First-principles data

Q: What does DFT (PBEsol) give for CGe5Si2 [P3m1] (+0.75% strain applied along the [11-20] axis) (remark: without LO-TO splitting)?
A: The ω_max(Γ) is 729 cm-1.

Q: What does DFT-LDA give for NiSi [Pmmn] ([010], [100] shear strain component = +4.5%) (remark: without LO-TO splitting)?
A: The ω_max(Γ) is 434 cm-1.
In the lab, NiSi (Pnma) shows a highest zone-centre phonon of 398 cm⁻¹ (film, Raman scattering at room temperature).

Task: estimate the DFT-LDA result for AtBiS [P2_1/m] (remark: without LO-TO splitting).
Answer: ω_max(Γ) 246 cm-1

Task: estimate the DFT (r2SCAN) result for CGe3PbSi3 [Amm2] (+2.25% biaxial strain in (010), no Poisson relaxation) (remark: without LO-TO splitting).
Answer: ω_max(Γ) 582 cm-1

Q: What does CHGNet 0.3.0 (machine-learned potential) give for AsMnOSc [P4/nmm] (remark: without LO-TO splitting)?
A: The ω_max(Γ) is 472 cm-1.

Q: What does hybrid DFT (HSE06) give for K3TaSeTe3 [R3m] (remark: without LO-TO splitting)?
A: The ω_max(Γ) is 286 cm-1.

Task: estimate the DFT (r2SCAN) result for GeMg2S6Sn [R3] (remark: without LO-TO splitting).
Answer: ω_max(Γ) 361 cm-1

Task: estimate the PET-OMat-S (machine-learned potential) result for ZrSi2C3 [Imm2] (remark: without LO-TO splitting).
Answer: ω_max(Γ) 774 cm-1

Q: What does DFT (PBEsol) give for Pb2SeSn2Te3 [R3m] ((0001) plane strained biaxially by +0.5%) (remark: without LO-TO splitting)?
A: The ω_max(Γ) is 137 cm-1.

Q: What does DFT (r2SCAN) give for In3Ga2P4As [Imm2] (-1.5% biaxial strain in the (001) plane, other dimensions held) (remark: without LO-TO splitting)?
A: The ω_max(Γ) is 365 cm-1.

Task: estimate the DFT (PBEsol) result for Cd3S2Se [Immm] (remark: without LO-TO splitting).
Answer: ω_max(Γ) 237 cm-1

Q: What does hybrid DFT (HSE06) give for MgHgZn2S4 [P-4m2] (remark: without LO-TO splitting)?
A: The ω_max(Γ) is 382 cm-1.